DFT results

Q: What does PBE give for the ordered Cs0.75Rb0.25Br0.5I0.5 (10-10) surface in R-3m (4.5 Å thick)?
A: The IP is 2.93 eV.

Task: estimate the PBE0@PBE result for the AlNO4 (100) surface in P21 (3.9 Å thick).
Answer: E_vac − E_CBM 1.85 eV

Q: What does r2SCAN give for a neutral B interstitial defect (B(i)) in C49 zirconium disilicide (Si-rich limit, 30-atom supercell)?
A: The ΔE_f is 2.61 eV.

Task: estimate the r2SCAN result for neutral antisite Li on the Co sublattice (Li(Co)) (site 1 of 2) in LiCo2 in P63/mmc (36-atom supercell).
Answer: near-Fermi-level density of states (DOS, window half-width ≈ 0.4 eV) 0.632 states/eV per atom, spin polarisation of the electronic states near the Fermi level -61.79 %, net spin magnetic moment per cell 38.21 μ_B and largest on-site spin moment 1.985 μ_B

Q: What does PBEsol give for the NiIn2 (101) surface in I4/mcm (10.5 Å thick) (remark: doubtful)?
A: The near-Fermi-level density of states (DOS, window half-width ≈ 0.2 eV) is 0.562 states/eV per atom.

Q: What does PBEsol give for the Y4AgHg2In (11-20) surface in R-3m (12.9 Å thick)?
A: The near-Fermi-level density of states (DOS, window half-width ≈ 0.2 eV) is 1.051 states/eV per atom.

Task: estimate the PBEsol result for Zr4Co4BiSb3 in P-43m.
Answer: formation enthalpy -0.74 eV per atom

Q: What does PBE give for the CsCl-type RuTi (110) surface (10.9 Å thick)?
A: The average nearest-neighbor distance is 2.614 Å, the film thickness measured between the outermost atomic centers is 8.717 Å and the closest atom–atom distance is 2.536 Å.

Q: What does PBEsol give for Sr3Cd2InAl6Sb3 in P31m?
A: The cell volume per atom is 27.2 Å^3/atom.

Task: estimate the r2SCAN+rVV10 result for a neutral missing Au atom (V(Au)) in Fe2Ni2AuCu in Pm (36-atom supercell).
Answer: near-Fermi-level density of states (DOS, window half-width ≈ 0.4 eV) 0.796 states/eV per atom, spin polarisation of the electronic states near the Fermi level -61.58 % and largest on-site spin moment 3.080 μ_B

Task: estimate the r2SCAN result for TiAl2 in Cmcm.
Answer: near-Fermi-level density of states (DOS, window half-width ≈ 0.4 eV) 0.632 states/eV per atom

Task: estimate the RPBE result for the rhombohedral lanthanum gallate (11-20) surface in R-3c (5.6 Å thick).
Answer: E_vac − E_CBM 2.50 eV

Task: estimate the r2SCAN result for a (100)-oriented surface of FeB2 (iron diboride) in Pnma (7.2 Å thick).
Answer: average nearest-neighbor distance 1.787 Å, film thickness measured between the outermost atomic centers 5.952 Å and closest atom–atom distance 1.651 Å

Q: What does PET-OMAD-S+D3(BJ) (machine-learned potential) give for a 2D sheet of ordered SnS1.25Se0.75 in Pm (1L nanosheet)?
A: The cleavage energy E_cl is 0.51 J/m2.

Task: estimate the rSCAN result for Au on the Ru site (Au(Ru)) (next to 3 Cu, 3 Mo and 6 Ru) in MoRu3Cu2 in P-6m2 (Au doping level: 16.7%).
Answer: near-Fermi-level density of states (DOS, window half-width ≈ 0.4 eV) 0.934 states/eV per atom

Q: What does PBE give for Nb5SiC6 in P31m (remark: doubtful)?
A: The near-Fermi-level density of states (DOS, window half-width ≈ 0.4 eV) is 0.393 states/eV per atom.

Task: estimate the PBE result for MnCo2Ni in Pmm2.
Answer: formation enthalpy 0.05 eV per atom

Q: What does PBE give for the Hf2TiC3 (010) surface in Cmmm (6.8 Å thick) (remark: doubtful: it includes the strain energy of another functional's geometry)?
A: The surface energy is 1.85 J/m2.

Q: What does LDA give for C on the N site (C(N)) in willemite-II silicon nitride (1 of 16 replaced) (remark: doubtful)?
A: The net spin magnetic moment per cell is 1 μ_B.

Task: estimate the PBEsol result for the (001) surface of MnP-type IrSi in Pnma (9.4 Å film).
Answer: work function 4.81 eV
As measured, IrSi (Pnma) has a work function of 5.08 eV (photoemission in UHV).

Q: What does PBE give for Ti4Co7Ge6 in Im-3m?
A: The cell parameter a is 7.658 Å.

Task: estimate the LDA result for the (110) surface of diamond cubic Si in Fd-3m (5.8 Å film, hydrogen-capped).
Answer: IP 4.84 eV

Q: What does PBE+U give for CrWMo2O12 in P1?
A: The cell volume per atom is 13.8 Å^3/atom.

Task: estimate the PBE result for the Co2NiSi6 (11-20) surface in P-3m1 (5.7 Å thick).
Answer: near-Fermi-level density of states (DOS, window half-width ≈ 0.2 eV) 0.528 states/eV per atom

Task: estimate the PBE result for a neutral N interstitial defect (N(i)) in Pt3Fe in P4/mmm (32-atom supercell).
Answer: maximum atomic displacement in the host lattice 0.128 Å

Task: estimate the WC result for a neutral H self-interstitial (H(i)) in ScNbH2 in Pmmm (32-atom supercell).
Answer: near-Fermi-level density of states (DOS, window half-width ≈ 0.4 eV) 0.446 states/eV per atom

Task: estimate the PBE result for a neutral missing Ti atom (V(Ti)) in Ti2Ag in I4/mmm (27-atom supercell).
Answer: near-Fermi-level density of states (DOS, window half-width ≈ 0.4 eV) 0.860 states/eV per atom

Task: estimate the PBE result for the (10-10) surface of RbC8 in P6/mmm (17.2 Å film).
Answer: near-Fermi-level density of states (DOS, window half-width ≈ 0.2 eV) 0.376 states/eV per atom

Q: What does PBE give for a neutral missing Ga atom (V(Ga)) (site 2 of 3) in ordered Ga0.375Al0.625P0.5Sb0.5 in R3m (48-atom supercell) (remark: doubtful)?
A: The net spin magnetic moment per cell is 0.452 μ_B and the largest on-site spin moment is 0.053 μ_B.

Q: What does PBE give for the (001) surface of ZnSnO3 in C2/m (11.8 Å film)?
A: The calculated band gap is 1.29 eV.
As measured, ZnSnO3 (phase not stated) has a band gap of 3.5 eV (1e+20 carriers per cm³).

Q: What does PBE give for a neutral missing Cu atom (V(Cu)) in ordered Al0.5In0.5CuO2 in P-3m1 (32-atom supercell) (remark: doubtful)?
A: The calculated widest DOS gap near the Fermi level E_F is 0.901 eV.

Q: What does PBE give for TiIrSi2 in P21/m?
A: The cell volume per atom is 14.4 Å^3/atom.